Calculated properties

PET-OMat-S (machine-learned potential) predicts that V2In [I4/mmm] (+3% uniaxial strain along [001]) has a ΔE vs. the undeformed cell of 7.343 meV/atom and a longitudinal stress in uniaxial tension (+) or compression (−) of 4.830 GPa. hybrid DFT (HSE06) gives Nb3CN2 [Amm2] (remark: doubtful: it includes the strain energy of another functional's geometry) a formation enthalpy of -0.96 eV/atom. hybrid DFT (HSE06) predicts that ordered Mg0.2Zn0.8Se0.6Te0.4 [R3m] (-2% biaxial strain in the (0001) plane) has a volume per atom of 25.5 Å³ per atom. r2SCAN+D3(BJ) gives MgCd4TeS4 [Imm2] a calculated band-gap energy of 1.29 eV. DFT-PBEsol gives ZnBaSrN2 [I4mm] a hole effective mass (harmonic mean over directions) of 0.669 m0, a G_Hill of 28.83 GPa, a polycrystalline Young's modulus (Hill) of 75.25 GPa, a C11 of 102.9 GPa and a C12 of 31.81 GPa. hybrid DFT (HSE06) gives AlLiI4 [I-4] a calculated direct band gap of 4.956 eV, a hole effective mass (harmonic mean over directions) of 1.451 m0, a G_Hill of 2.76 GPa, a polycrystalline Young's modulus (Hill) of 6.81 GPa, a C11 of 6.73 GPa and a C12 of 1.03 GPa. r2SCAN+SOC predicts that Ga2ZnMgSr [I-4m2] (+1.5% biaxial strain in the (110) plane) has an electronic DOS in a window of about ±0.2 eV centered on the Fermi energy of 0.414 states/eV per atom, a ΔE vs. the undeformed cell of 3.098 meV/atom and a ⟨σ_∥⟩ (tension positive) of 1.487 GPa. DFT (r2SCAN) gives MoZrN2 [P-6] a calculated band-gap energy of 0.00 eV. AM05 gives MoP2 [C2/m] a calculated band-gap energy of 0.00 eV. Experiment gives MoP2 (orthorhombic Cmc21) a band gap of 0 eV (metallic, no gap). DFT-PBEsol gives Ru2WNbTa2 [Cmmm] (+1.5% uniaxial strain along [001]) a calculated band-gap energy of 0.00 eV. hybrid DFT (HSE06) gives Cu4PdNb [F-43m] a formation enthalpy of -0.06 eV/atom. DFT (LDA) gives ordered Li0.5Rb0.5NaS [P4mm] a formation enthalpy of -1.07 eV/atom. DFT-PBEsol gives YIn2Sc2N5 [R3m] a calculated band-gap energy of 1.17 eV. DFT (LDA) gives PbCs2F6 [P-3m1] a minimum optical phonon frequency ω_min at the Γ point (imaginary modes negative) of 68.39 1/cm. PBEsol+DMFT gives Nb3N2 [R-3c] a largest persistent d-electron local moment in the paramagnet of 0.060 μ_B, a maximum instantaneous local moment of a d shell of 1.646 μ_B and a quasiparticle mass enhancement factor m*/m_b of 1.093. DFT (r2SCAN) predicts that PtPdZn [I4mm] has a volume per atom of 14.4 Å³ per atom. r2SCAN+D3(BJ) gives Hf3S3SeTe2 [P31m] a volume per atom of 25.9 Å³ per atom. HSE12s gives Hf2MoAu [P4/mmm] an electronic DOS in a window of about ±0.2 eV centered on the Fermi energy of 0.649 states/eV per atom and a mean carrier speed at the Fermi energy of 4.402 10⁵ m/s. DFT (LDA) gives Al2Ga2In3As7 [I-4m2] (remark: doubtful: the gap is so narrow that the bands may be inverted) an electron band mass of 0.03 m0. hybrid DFT (HSE06) predicts that ZnCuAgGeTe4 [I-4] (-1.5% biaxial strain in the (001) plane) (remark: doubtful) has a calculated band-gap energy of 0.44 eV. DFT (r2SCAN) predicts that AlOsMoLi [F-43m] (+1.2% biaxial strain in the (001) plane) has a volume per atom of 13.9 Å³ per atom. DFT-PBEsol gives InGa2AlSb4 [P3m1] a formation enthalpy of -0.08 eV/atom. HSE06+D3(BJ) predicts that Zr3SeTe5 [P3m1] (-0.8% biaxial strain in the (0001) plane) has an electronic DOS in a window of about ±0.2 eV centered on the Fermi energy of 0.204 states/eV per atom, a ΔE vs. the undeformed cell of 1.327 meV/atom and a ⟨σ_∥⟩ (tension positive) of -0.813 GPa. DFT (r2SCAN) predicts that LuNaS2 [R-3m] (remark: without LO-TO splitting) has a highest Γ-point phonon frequency of 290 1/cm.